Simulation summary

formula, symmetry, case, functional, remark, result, observed
wadsleyite (Mg2SiO4), Imma, -, HSE06, -, calculated width of the largest electronic gap close to E_F 6.653 eV; calculated HOMO-LUMO energy gap ΔE_HL 6.653 eV, "Mg2SiO4 (forsterite, Pnma): band gap = 8.7 eV (300 K, normal-incidence specular reflectance)"
monoclinic Pb4Sn4Se3Te5, "Cm, No. 8", "Tl at the Pb position (site 2 of 3), 25% Tl-doped", r2SCAN+rVV10, -, calculated width of the largest electronic gap close to E_F 0.233 eV; calculated HOMO-LUMO energy gap ΔE_HL 0.000 eV, -
monoclinic Hf4SSeTe6, "Pm, No. 6", "neutral Hf self-interstitial, 24-atom simulation cell", r2SCAN+D3(BJ), -, calculated width of the largest electronic gap close to E_F 0.206 eV; calculated HOMO-LUMO energy gap ΔE_HL 0.000 eV, -
Hf3ZrTiSe10, -, "Cl substituting for Se (site 2 of 10) in a sheet, 1 in 20", optPBE-vdW, -, calculated width of the largest electronic gap close to E_F 0.584 eV; calculated HOMO-LUMO energy gap ΔE_HL 0.000 eV, -
cubic FrSrF3, "Pm-3m, No. 221", -, GGA-PBEsol, -, calculated width of the largest electronic gap close to E_F 5.975 eV; calculated HOMO-LUMO energy gap ΔE_HL 5.975 eV, -
monoclinic Ca4LaB3O10, "Cm, No. 8", "Cl at the O position (site 2 of 6), 1/20 substitution", r2SCAN+D3(BJ)-ATM, -, calculated width of the largest electronic gap close to E_F 2.393 eV; calculated HOMO-LUMO energy gap ΔE_HL 1.695 eV, -
monoclinic Sn3O4, "P2_1/c, No. 14", "Li at the Sn position (3-fold site), 8.33% Li-doped", r2SCAN+D3(BJ)-ATM, -, calculated width of the largest electronic gap close to E_F 1.715 eV; calculated HOMO-LUMO energy gap ΔE_HL 0.000 eV, "Sn3O4 (P21/c): band gap = 2.46 eV (powder, nanostructure, UV-vis diffuse reflectance)"
NaPb2O6I, P21/c, "N substituting for O (site 3 of 3), 1 in 24", HSE12, -, calculated width of the largest electronic gap close to E_F 2.649 eV; calculated HOMO-LUMO energy gap ΔE_HL 2.649 eV; total spin moment m_s of the cell 1 Bohr magnetons; largest on-site spin moment 0.710 Bohr magnetons, -
delafossite CuGaO2, "R-3m, No. 166", "Te at the Cu position, 25% Te-doped", mBJ, -, calculated width of the largest electronic gap close to E_F 1.335 eV; calculated HOMO-LUMO energy gap ΔE_HL 0.000 eV, "undoped CuGaO2 (R-3m): band gap = 2.55 eV (powder, optical absorption)"
tetragonal AgIn2PSe2, "I-4m2, No. 119", -, HSE12, -, calculated width of the largest electronic gap close to E_F 1.173 eV; calculated HOMO-LUMO energy gap ΔE_HL 1.173 eV, -
monoclinic Sr2CaSnTe4, "P2/m, No. 10", "Pb at the Sn position, 1/4 substitution", GW (G₀W₀@r2SCAN), -, calculated width of the largest electronic gap close to E_F 2.535 eV; calculated HOMO-LUMO energy gap ΔE_HL 2.535 eV, -
cubic MgCr2Te4, "Fd-3m, No. 227", -, r2SCANh, -, calculated width of the largest electronic gap close to E_F 0.754 eV; calculated HOMO-LUMO energy gap ΔE_HL 0.754 eV; largest on-site spin moment 3.383 Bohr magnetons, -
rhombohedral NaBi2TaO6, "R3, No. 146", "neutral Ta-on-Na antisite defect, 40-atom simulation cell", r²SCAN, -, calculated width of the largest electronic gap close to E_F 1.366 eV; calculated HOMO-LUMO energy gap ΔE_HL 0.732 eV, -
β-Ga2Se3, -, "Co at the Ga position (site 2 of 2), 1/12 substitution", CAM-B3LYP, doubtful, calculated width of the largest electronic gap close to E_F 2.810 eV, "undoped Ga2Se3 (β, Cc): band gap = 1.98 eV (300 K, electrical)"
orthorhombic Al6P5As, "C222, No. 21", -, GGA-PBEsol, -, calculated width of the largest electronic gap close to E_F 1.332 eV; calculated HOMO-LUMO energy gap ΔE_HL 1.332 eV, -
TlCuHfS3, Cmcm, "Zr substituting for Hf, 1 in 6", CAM-B3LYP, -, calculated width of the largest electronic gap close to E_F 4.313 eV; calculated HOMO-LUMO energy gap ΔE_HL 4.313 eV, -
trigonal RbFeS2O8, "P-3, No. 147", "neutral O vacancy (4-fold site), 36-atom simulation cell", HSE06, not the ground state, calculated width of the largest electronic gap close to E_F 2.828 eV; calculated HOMO-LUMO energy gap ΔE_HL 2.828 eV; total spin moment m_s of the cell 15 Bohr magnetons; largest on-site spin moment 4.222 Bohr magnetons, -
monoclinic MgCdSSe, "Cm, No. 8", "Be at the Mg position (next to 1 S and 3 Se), 1/8 substitution", r2SCAN+D3(BJ)-ATM, -, calculated width of the largest electronic gap close to E_F 2.189 eV; calculated HOMO-LUMO energy gap ΔE_HL 2.189 eV, -
rhombohedral HgZn3Te4, "R3m, No. 160", "Sb at the Te position (site 4 of 4), 1/16 substitution", HSE06, -, calculated width of the largest electronic gap close to E_F 1.122 eV; calculated HOMO-LUMO energy gap ΔE_HL 0.000 eV, -
Mo2SSeTe2, -, "Cl substituting for Se in a sheet, 1 in 6", HSE06, -, calculated width of the largest electronic gap close to E_F 1.416 eV; calculated HOMO-LUMO energy gap ΔE_HL 0.000 eV, -
Cd6SSe2Te3, P-4m2, "neutral Cd vacancy (site 1 of 3), 24-atom cell", HSE06, "doubtful: the cell, or its vacuum, may be too small for this result", calculated width of the largest electronic gap close to E_F 1.642 eV; calculated HOMO-LUMO energy gap ΔE_HL 1.642 eV, -
calcite-type AlBO3, "R-3c, No. 167", -, r²SCAN, -, calculated width of the largest electronic gap close to E_F 6.848 eV; calculated HOMO-LUMO energy gap ΔE_HL 6.848 eV, -
tetragonal Mg3In2Ge3N8, "P-4, No. 81", -, HSE06, -, calculated width of the largest electronic gap close to E_F 2.675 eV; calculated HOMO-LUMO energy gap ΔE_HL 2.675 eV, -
monoclinic CdZn2S3, "Cm, No. 8", "neutral Cd vacancy (site 1 of 2), 36-atom simulation cell", BEEF-vdW, -, calculated width of the largest electronic gap close to E_F 1.890 eV; calculated HOMO-LUMO energy gap ΔE_HL 0.000 eV, -
monoclinic BaCO3, P21/m, "neutral O vacancy (site 1 of 2), 40-atom cell", PBE0, -, calculated width of the largest electronic gap close to E_F 5.180 eV; calculated HOMO-LUMO energy gap ΔE_HL 5.180 eV, -
rhombohedral MgBiO3, "R-3, No. 148", -, vdW-DF-cx, -, calculated width of the largest electronic gap close to E_F 0.955 eV; calculated HOMO-LUMO energy gap ΔE_HL 0.955 eV, -
rhombohedral K3B6O10Cl, "R3m, No. 160", "neutral K vacancy, 60-atom simulation cell", DD-RSH-CAM, -, calculated width of the largest electronic gap close to E_F 7.681 eV; largest on-site spin moment 0.576 Bohr magnetons, -
anatase TiO2, I41/amd, "Se substituting for O, 1 in 20", GFN1-xTB (tight binding), -, calculated width of the largest electronic gap close to E_F 0.702 eV; calculated HOMO-LUMO energy gap ΔE_HL 0.702 eV, "undoped TiO2 (anatase, I41/amd): band gap = 3.2 eV (bulk)"
trigonal RbGeO6I, "P312, No. 149", "neutral O vacancy, 27-atom simulation cell", DD-r2SCANH, -, calculated width of the largest electronic gap close to E_F 5.351 eV; calculated HOMO-LUMO energy gap ΔE_HL 5.351 eV, -
tetragonal BaSr2Hf3O9, "P4/mmm, No. 123", "Y at the Hf position (site 1 of 2), 1/6 substitution", optPBE-vdW, -, calculated width of the largest electronic gap close to E_F 3.836 eV; calculated HOMO-LUMO energy gap ΔE_HL 0.000 eV, -
Hf3TiSe8, -, "neutral Se vacancy (site 2 of 4) in a sheet, 36-atom cell", r²SCAN, -, calculated width of the largest electronic gap close to E_F 1.050 eV; calculated HOMO-LUMO energy gap ΔE_HL 0.016 eV, -
černýite (Cu2CdSnS4), -, "Bi at the Cu position, 1/8 substitution", mBEEF, -, calculated width of the largest electronic gap close to E_F 0.367 eV; calculated HOMO-LUMO energy gap ΔE_HL 0.367 eV, undoped Cu2CdSnS4 (I-42m): band gap = 1.41 eV